DFT results

Within PBEsol, Ga2AlAs3 (No. 156) is found to have a volume of 23 Å³/atom. SrMgIn2Al (No. 119) was studied in PET-OMAD-S (machine-learned potential), where its bulk modulus equals 41 GPa. Within AM05, ZnScS2 (No. 166) is found to have a formation energy of -1.1 eV/atom. Within PET-MAD-S 1.6 (machine-learned potential), MgYSn2 (No. 123) is found to have a lowest optical phonon at the zone centre (negative if imaginary) of 75.07 cm⁻¹. ScZrCu2 (No. 99) was studied in MACE-MPA-0 (machine-learned potential), where its lowest optical phonon at the zone centre (negative if imaginary) equals 123.0 cm⁻¹. Within r2SCAN, Sr2SnPbSi (No. 6) ((010) in-plane biaxial strain of +1.2%) is found to have a longest distance from Pb to its first shell of neighbours of 2.718 Å and a strain normal to the (010) plane of -0.503 %. Within vdW-DF-C09, Mg2Pb2SnS5 (R3m) (-1.2% uniaxial strain along [0001]) is found to have a calculated smallest direct gap of 0.739 eV. RbCsHgTe (No. 216) was studied in r2SCAN, where its calculated band gap equals 2.2 eV. Within PBEsol, Y2CuNi (No. 123) is found to have a density of states within about 0.2 eV of the Fermi level of 0.727 states/eV per atom, a shear modulus (Hill average) of 35.14 GPa, a Young's modulus (Hill average) of 92.64 GPa, an elastic constant C11 of 133.9 GPa, an elastic constant C12 of 60.97 GPa and an elastic constant C13 of 61.16 GPa. Within r2SCAN, MgZn4SeTe4 (No. 44) (remark: without LO-TO splitting) is found to have a highest zone-center phonon of 305 cm-1. Au2SiSe3 (No. 9) was studied in OFR2, where its formation energy equals -0.2 eV/atom. Within HSE06, BaPdH6 (R-3m) (on the lattice of SrPdH6) is found to have a lowest optical phonon at the zone centre (negative if imaginary) of 107.4 cm⁻¹. CsKLi2ZrTe4 (No. 3) was studied in DD-RSH-CAM, where its calculated smallest direct gap equals 3.117 eV. Within r2SCAN+rVV10, CdAl2SnO6 (P-3m1) (remark: doubtful: it includes the strain energy of another functional's geometry) is found to have a formation energy of -2.3 eV/atom. orthorhombic CsPbBr3 (+1.6% [010] uniaxial strain) was studied in r2SCAN, where its longest distance from Cs to its first shell of neighbours equals 3.892 Å and its mean transverse strain equals -0.571 %. Li3AgIn2Cl6 (No. 5) was studied in WC (remark: doubtful: it includes the strain energy of another functional's geometry), where its energy of mixing from Li2InCl3 and Ag2InCl3 in the Immm structure equals 7.256 meV/atom. Within HSE06, MgBe2As2 (No. 164) is found to have a calculated band gap of 1.0 eV. Within N12, Zr2VSi2Ge (No. 65) is found to have a volume of 16 Å³/atom. Within PBEsol, K2AuAs (No. 63) is found to have a bulk modulus of 23 GPa. MgPbCdZnTe4 (No. 10) was studied in HSE06, where its lowest optical phonon at the zone centre (negative if imaginary) equals -68.12 cm⁻¹. MgCd2ZnO4 (R3m) was studied in HSE06 (remark: doubtful: it includes the strain energy of another functional's geometry), where its formation energy equals -1.5 eV/atom. MgSnN2 (No. 122) was studied in r2SCAN, where its calculated band gap equals 1.5 eV. Measurements on MgSnN2 (alloy, Fm-3m) find a band gap of 2.3 eV. Within r2SCAN+rVV10, ZnPd5Al4 (No. 123) (lattice fixed to that of MgPd5Al4) is found to have a density of states within about 0.2 eV of the Fermi level of 0.322 states/eV per atom. Within LDA, CaPb2WO6 (C2/m) (remark: doubtful: it includes the strain energy of another functional's geometry) is found to have a formation energy of -2.3 eV/atom.